First-principles data

According to DFT (LDA), CoNi3Ge2Si2 [Pm] (biaxially strained by +1.6% in the (010) plane, cell otherwise fixed) has a calculated band gap of 0.00 eV.

According to PBE0, ScYO3 [R3c] (-0.75% axial strain in the [0001] direction) has a calculated band gap of 6.90 eV. When ScYO3 (amorphous) is measured, the band gap is 6.0 eV (film).

At the DFT (LDA) level, TiSi3C4 [P-4m2] (-1.2% axial strain in the [001] direction) shows a calculated band gap of 1.03 eV.

According to PBE+rVV10L, HfSiCSn [R3m] has a calculated band gap of 0.00 eV.

According to HSE06@PBE, ordered MgGe0.5Si0.5O3 [Cc] (biaxially strained by +2.4% in the (010) plane, cell otherwise fixed) has a calculated band gap of 5.04 eV.

At the DFT-PBE level, tetragonal barium metatitanate [P4mm] shows a calculated band gap of 1.81 eV. Measurements on it find a band gap of 3.2 eV (tetragonal).

According to DFT (LDA), ordered Ba0.5Sr0.5RuO3 [Amm2] (under biaxial strain of +0.5% in the (010) plane) has a calculated band gap of 0.00 eV.

At the GLLB-SC level, α-Si3N4 [P31c] (-1.5% uniaxial strain along [11-20], other dimensions held) shows a calculated band gap of 7.69 eV. In experiments on unstrained Si3N4 (P31c), the optical gap is 5.6 eV (powder, diffuse reflectance edge).

At the HSE06@PBE level, Hg3S2Se [C2] (under biaxial strain of +2% in the (001) plane) shows a calculated band gap of 1.71 eV.

According to GLLB-SC, SnSi2O6 [C222] has a calculated band gap of 6.47 eV.

According to DFT-HSE06, Al5InN6 [P31m] has a calculated band gap of 4.20 eV.

According to DFT-HSE06, SiC3 [P-4m2] (biaxially strained by +4.5% in the (001) plane, cell otherwise fixed) has a calculated band gap of 2.62 eV.

According to WC, wurtzite indium monoarsenide (under 3 GPa pressure) has a calculated band gap of 0.00 eV. When InAs (wurtzite, P63mc) is measured, the band gap is 0.48 eV (nanostructure, 10 K, polarized photocurrent spectroscopy).

At the PW91 level, ordered Si0.5Ge0.25Sn0.25 [Pmm2] (under biaxial strain of +3% in the (001) plane) (remark: doubtful: so small a gap may close between the k-points) shows a calculated band gap of 0.04 eV.

At the DFT-PBEsol level, Mg2HfTiO6 [I4mm] shows a calculated band gap of 2.82 eV.

According to DFT (LDA), ordered Ge0.5Si0.5S2 [I-4] has a calculated band gap of 2.16 eV.

According to DFT-PBEsol, Sc2AlBN4 [Pm] has a calculated band gap of 0.23 eV.

According to DFT (LDA), SrCaNCl [R3m] (biaxially strained by +3.6% in the (0001) plane, cell otherwise fixed) has a calculated band gap of 1.88 eV.

At the HSE06@PBE level, Mg2PBr [R-3m] shows a calculated band gap of 1.88 eV.

According to SCAN, ordered Hf0.5Zr0.25Ti0.25S0.5Se1.5 [Cm] (under biaxial strain of +1.5% in the (100) plane) has a calculated band gap of 0.38 eV.

According to DFT-HSE06, Al2PSb [R3m] has a calculated band gap of 1.08 eV.

At the GW (G0W0 from PBE) level, lithium calcium germanate [I-42m] shows a calculated band gap of 6.70 eV.

At the DFT-HSE06 level, rutile hafnium(IV) oxide [P42/mnm] shows a calculated band gap of 5.48 eV. As measured, HfO2 (P21/c) has a band gap of 5.9 eV.

According to AM05, CoPd2NiGe4 [Pm] (+1.5% strain along the [001] axis, no transverse cell relaxation) has a calculated band gap of 0.00 eV.

At the HSE06@PBE level, Zn2SSe [P-4m2] (+1.5% biaxial strain in the (110) plane, other dimensions held) shows a calculated band gap of 2.34 eV.

According to SCAN, HfTaMoC3 [P-3m1] has a calculated band gap of 0.00 eV.

At the DFT-r2SCAN level, AgLi [P4/mmm] shows a calculated band gap of 0.00 eV.

At the DFT-HSE06 level, zinc-blende CdTe [F-43m] (-0.8% uniaxial strain along [001]) shows a calculated band gap of 1.44 eV. Measurements on unstrained CdTe (β, F-43m) find a band gap of 1.44 eV (300 K).

At the PW91 level, titanium disilicide [Fm-3m] shows a calculated band gap of 0.00 eV. In the lab, TiSi2 (face-centred orthorhombic, Fddd) shows a band gap of 0 eV (a metal, no gap).

At the DFT-HSE06 level, full-Heusler TaFe2Al [Fm-3m] shows a calculated band gap of 1.84 eV.

At the DFT-HSE06 level, a 2D sheet of ordered AlTe0.5Se0.5 shows a calculated band gap of 2.38 eV.

At the HSE06@PBE level, ordered Ga0.5Al0.5As [P3m1] shows a calculated band gap of 1.60 eV.